Al2Te3 (Cc), gap: HSE06, wavelength: 589, thickness: 500
functional: r²SCAN+rVV10 with independent particles and HSE06's gap, at long wavelengths
long-wavelength refractive index (IPA): 2.71
IPA birefringence Δn(0) in the static limit: 0.061

TlLuF6 (P-6), gap: HSE06, wavelength: 589, thickness: 500
functional: r²SCAN+rVV10 with independent particles and HSE06's gap, at long wavelengths
long-wavelength refractive index (IPA): 1.64
IPA birefringence Δn(0) in the static limit: 0.027

anti-Ruddlesden–Popper Ca₄As₂O (I4/mmm), gap: HSE06, wavelength: 589, thickness: 500
functional: r²SCAN with independent particles and HSE06's gap, at long wavelengths
long-wavelength refractive index (IPA): 2.60
IPA birefringence Δn(0) in the static limit: 0.082

Sr₂MgP₂ (P2₁/c), gap: HSE06, wavelength: 589, thickness: 500
functional: r²SCAN+rVV10 with independent particles and HSE06's gap, at long wavelengths
long-wavelength refractive index (IPA): 2.64
IPA birefringence Δn(0) in the static limit: 0.062

B1 barium oxide, gap: G0W0, wavelength: 589, thickness: 500
functional: r²SCAN with independent particles and G0W0's gap, at long wavelengths
long-wavelength refractive index (IPA): 1.88
IPA birefringence Δn(0) in the static limit: 0.000
measured: refractive index = 1.9 (at 589 nm)

ilmenite-type CoMnO₃, gap: own, wavelength: 589, thickness: 500
functional: r²SCAN+U with independent particles and r²SCAN+U's gap, at long wavelengths
long-wavelength refractive index (IPA): 2.77
IPA birefringence Δn(0) in the static limit: 0.117

IrVO₄ (P2₁), gap: HSE06, wavelength: 589, thickness: 500
functional: r²SCAN+rVV10 with independent particles and HSE06's gap, at long wavelengths
long-wavelength refractive index (IPA): 3.56
IPA birefringence Δn(0) in the static limit: 0.571

arsenic trioxide (Fdd2), gap: HSE06, wavelength: 589, thickness: 500
functional: r²SCAN+rVV10 with independent particles and HSE06's gap, at long wavelengths
long-wavelength refractive index (IPA): 1.89
IPA birefringence Δn(0) in the static limit: 0.124
measured: As2O3 (claudetite, P21/c): size of the birefringence = 0.14 (greatest minus least index); As2O3 (cubic (arsenolite), Fd-3m): refractive index = 1.755 (single crystal, at 589 nm)

lanthanum copper oxysulfide (P4/nmm), gap: HSE06, wavelength: 589, thickness: 500
functional: r²SCAN with independent particles and HSE06's gap, at long wavelengths
long-wavelength refractive index (IPA): 2.47
IPA birefringence Δn(0) in the static limit: 0.105

lithium aluminum disulfide (Pmc2₁), gap: HSE06, wavelength: 589, thickness: 500
functional: r²SCAN+rVV10 with independent particles and HSE06's gap, at long wavelengths
long-wavelength refractive index (IPA): 2.04
IPA birefringence Δn(0) in the static limit: 0.022

CsBi₂CuS₄ (Cmc2₁), gap: HSE06, wavelength: 589, thickness: 500
functional: r²SCAN+rVV10 with independent particles and HSE06's gap, at long wavelengths
long-wavelength refractive index (IPA): 3.19
IPA birefringence Δn(0) in the static limit: 0.215

Cs₂InAsCl₆ (Fm3̄m), gap: own, wavelength: 589, thickness: 500
functional: r²SCAN+rVV10 with independent particles and r²SCAN+rVV10's gap, at long wavelengths
long-wavelength refractive index (IPA): 3.06
IPA birefringence Δn(0) in the static limit: 0.000

RbLu₂F₇ (Pmmn), gap: HSE06, wavelength: 589, thickness: 500
functional: r²SCAN+rVV10 with independent particles and HSE06's gap, at long wavelengths
long-wavelength refractive index (IPA): 1.59
IPA birefringence Δn(0) in the static limit: 0.029

SrZrSe₂S (Pnma), gap: HSE06, wavelength: 589, thickness: 500
functional: r²SCAN+rVV10 with independent particles and HSE06's gap, at long wavelengths
long-wavelength refractive index (IPA): 2.79
IPA birefringence Δn(0) in the static limit: 0.173

CsVCl₆ (R3̄m), gap: HSE06, wavelength: 577, thickness: 500
functional: r²SCAN+rVV10 with independent particles and HSE06's gap, at long wavelengths
long-wavelength refractive index (IPA): 2.29
IPA birefringence Δn(0) in the static limit: 0.053

Sr₂PI₂ (C2/m), gap: HSE06, wavelength: 589, thickness: 500
functional: r²SCAN with independent particles and HSE06's gap, at long wavelengths
long-wavelength refractive index (IPA): 2.20
IPA birefringence Δn(0) in the static limit: 0.132

K2AgAuCl6 (C2/m), gap: HSE06, wavelength: 589, thickness: 500
functional: r²SCAN+rVV10 with independent particles and HSE06's gap, at long wavelengths
long-wavelength refractive index (IPA): 2.57
IPA birefringence Δn(0) in the static limit: 1.120

Rb₃InV₂O₈ (P3̄m1), gap: HSE06, wavelength: 589, thickness: 500
functional: r²SCAN with independent particles and HSE06's gap, at long wavelengths
long-wavelength refractive index (IPA): 1.84
IPA birefringence Δn(0) in the static limit: 0.049

cristobalite-type boron phosphate, gap: HSE06, wavelength: 589, thickness: 500
functional: r²SCAN with independent particles and HSE06's gap, at long wavelengths
long-wavelength refractive index (IPA): 1.58
IPA birefringence Δn(0) in the static limit: 0.012
measured: refractive index = 1.597 (high-cristobalite type, at 589 nm, mean index), size of the birefringence = 0.0056 (at 589 nm)

Rb₂Sc₂SnSe₅ (P2₁/m), gap: HSE06, wavelength: 589, thickness: 500
functional: r²SCAN+rVV10 with independent particles and HSE06's gap, at long wavelengths
long-wavelength refractive index (IPA): 2.59
IPA birefringence Δn(0) in the static limit: 0.392

AgPdMoCl₆ (C2/m), gap: HSE06, wavelength: 589, thickness: 500
functional: r²SCAN+U+rVV10 with independent particles and HSE06's gap, at long wavelengths
long-wavelength refractive index (IPA): 2.40
IPA birefringence Δn(0) in the static limit: 0.045

cadmium selenite (Pnma), gap: HSE06, wavelength: 589, thickness: 500
functional: r²SCAN with independent particles and HSE06's gap, at long wavelengths
long-wavelength refractive index (IPA): 1.97
IPA birefringence Δn(0) in the static limit: 0.128

ordered Sc₂I₁.₅Cl₁.₅ (Cm), gap: HSE06, wavelength: 589, thickness: 500
functional: r²SCAN+rVV10 with independent particles and HSE06's gap, at long wavelengths
long-wavelength refractive index (IPA): 2.73
IPA birefringence Δn(0) in the static limit: 0.073

TlHg₂GaSe₄ (I222), gap: HSE06, wavelength: 589, thickness: 500
functional: r²SCAN with independent particles and HSE06's gap, at long wavelengths
long-wavelength refractive index (IPA): 2.65
IPA birefringence Δn(0) in the static limit: 0.404

Na₄SrP₂ (R3̄m), gap: HSE06, wavelength: 589, thickness: 500
functional: r²SCAN with independent particles and HSE06's gap, at long wavelengths
long-wavelength refractive index (IPA): 2.59
IPA birefringence Δn(0) in the static limit: 0.108

SrCaFe₂O₄ (I4̄2m), gap: own, wavelength: 589, thickness: 500
functional: r²SCAN+U+rVV10 with independent particles and r²SCAN+U+rVV10's gap, at long wavelengths
long-wavelength refractive index (IPA): 2.21
IPA birefringence Δn(0) in the static limit: 0.179

ordered Ba₀.₅Sr₀.₅S₂ (C2), gap: HSE06, wavelength: 589, thickness: 500
functional: r²SCAN+rVV10 with independent particles and HSE06's gap, at long wavelengths
long-wavelength refractive index (IPA): 2.20
IPA birefringence Δn(0) in the static limit: 0.414

goethite (iron oxyhydroxide) (Pnma), gap: HSE06, wavelength: 589, thickness: 500
functional: r²SCAN with independent particles and HSE06's gap, at long wavelengths
long-wavelength refractive index (IPA): 2.16
IPA birefringence Δn(0) in the static limit: 0.026
measured: refractive index = 2.4 (goethite, at 589 nm), size of the birefringence = 0.14 (goethite, at 589 nm)

K₂BiTaO₆ (R3̄m), gap: HSE06, wavelength: 589, thickness: 500
functional: r²SCAN with independent particles and HSE06's gap, at long wavelengths
long-wavelength refractive index (IPA): 2.25
IPA birefringence Δn(0) in the static limit: 0.032

lithium metaborate (Pna2₁), gap: HSE06, wavelength: 589, thickness: 500
functional: r²SCAN with independent particles and HSE06's gap, at long wavelengths
long-wavelength refractive index (IPA): 1.64
IPA birefringence Δn(0) in the static limit: 0.004

lanthanum borate (Pnma), gap: HSE06, wavelength: 589, thickness: 500
functional: r²SCAN with independent particles and HSE06's gap, at long wavelengths
long-wavelength refractive index (IPA): 1.83
IPA birefringence Δn(0) in the static limit: 0.070
measured: refractive index = 1.877 (powder, at 589 nm, middle principal value, grain immersion in white light)

CaLa₂Cu₂O₆ (I4/mmm), gap: HSE06, wavelength: 589, thickness: 500
functional: r²SCAN with independent particles and HSE06's gap, at long wavelengths
long-wavelength refractive index (IPA): 2.29
IPA birefringence Δn(0) in the static limit: 0.344